Computed values

compound  symmetry  system  functional  remark  result  experiment
Na2H3CO4F  P21/m, #11  (010)-plane biaxial strain: +1%  r2SCAN  -  volume 10 Å³ per atom  -
O8SiSn2Ti  P-1, #2  with the lattice vectors of TiSn2GeO8  PBEsol  -  mean distance to the nearest neighbour 1.899 Å; mean distance from the Si site to its 6 nearest neighbours 1.853 Å  -
AlCo2Fe  Cmmm, #65  ordered, space group Cmmm, 67% unlike pairs  PBEsol  -  energy of formation -0.3 eV per atom  AlCo2Fe (alloy, Pm-3m): formation enthalpy = -90 kJ/mol, or -0.2332 eV/atom (298 K, high-temperature direct synthesis calorimetry)
NbO6TaZr  P3m1, #156  -  LDA  doubtful: it includes the strain energy of another functional's geometry  energy of formation -3.1 eV per atom  -
AlB5N3P3  Amm2, #38  -  WC  doubtful: it includes the strain energy of another functional's geometry  energy of formation -0.3 eV per atom  -
ordered Si0.5Ge0.5  I-4m2, #119  -  WC  -  density of states within about 0.2 eV of the Fermi level 0.362 states/eV per atom; mean Fermi velocity 13.21 10⁵ m/s  -
ordered Hf0.25Ti0.75N  Cmmm, #65  (001)-plane biaxial strain: +1%  PET-OMAD-S (machine-learned potential)  -  volume 10 Å³ per atom  -
ordered Ta0.5Nb0.5C  P3m1, #156  with the lattice vectors of TaNbN2  PBEsol  -  mean distance to the nearest neighbour 2.036 Å; mean distance from the C site to its 4 nearest neighbours 2.046 Å  -
In2N5Sc2Y  Immm, #71  (001)-plane biaxial strain: +0.8%  MACE-MPA-0+D3(BJ) (machine-learned potential)  -  volume 13 Å³ per atom  -
InMn2NaTe4  I-42m, #121  -  MACE-MPA-0 (machine-learned potential)  -  energy of formation -0.4 eV per atom  -
Ti2ZrVSi4  Pmmm  -  r2SCAN  -  density 4.875 g/cm³; mean distance to the nearest neighbour 2.581 Å; lattice constant a 3.609 Å; lattice constant b 4.356 Å; lattice constant c 7.588 Å; mean distance from the Zr site to its 12 nearest neighbours 2.828 Å  -
raspite (O4PbW)  -  +0.5% uniaxial deformation along [100]  PBE  doubtful  mean electron mass 1.58 electron masses  -